TiVSi4 (space group No. 38), at the lattice parameters of TiNbSi4 by DFT-PBEsol → calculated band gap 0.00 eV
LaVO3 (space group Imma) by DFT-PBEsol → density 6.701 g/cm³, mean distance to the nearest neighbour 2.059 Å, lattice constant a 5.466 Å, lattice constant b 7.773 Å, lattice constant c 5.549 Å, mean distance from the La site to its 5 nearest neighbours 2.474 Å
Mg5NdCr4 (space group No. 164) by DFT-PBE (remark: 4f levels left out) → calculated gap between filled and empty bands at the mesh's k-points, which can be wider than the band gap (0 if under 0.1 eV) 0.00 eV
HfTi2VO8 (space group No. 6), +2.4% [100] uniaxial strain by DFT-r2SCAN → volume 10.9 Å³ per atom
YAl2N3 (space group No. 164) by DFT (LDA) → formation energy -1.50 eV per atom
Al2PAs (space group R3m), at 1.5 GPa by DFT-PBEsol (remark: without LO-TO splitting) → highest zone-center phonon frequency 426 cm⁻¹
SrLaFe2O6 (space group No. 123), -1% [001] uniaxial strain by DFT-PBEsol → volume 11.0 Å³ per atom
Nb2CN (space group Fd-3m) by DFT-PBE (remark: doubtful: it includes the strain energy of another functional's geometry) → formation energy -0.86 eV per atom
WMoO6 (space group Imma), +1.8% shear strain between [010] and [001] by DFT-PBEsol → energy relative to the unstrained cell 0.764 meV/atom, shear stress 0.963 GPa
HfZrTi2O8 (space group Pmm2), +3.6% uniaxial strain along [001] by DFT-PBEsol → energy relative to the unstrained cell 6.314 meV/atom, uniaxial stress, positive in tension 4.441 GPa
Ni3Cu2Al5 (space group P4/mmm), -1.5% uniaxial strain along [110] by DFT-PBEsol → calculated band gap 0.00 eV
tetragonal BaTiO3 (space group P4mm), -0.75% biaxial strain in the (001) plane by rigid-ion Morse (force field) (remark: doubtful) → volume 12.7 Å³ per atom [measured: unstrained BaTiO3 (P4mm): volume 12.86 Å³/atom (diffraction)]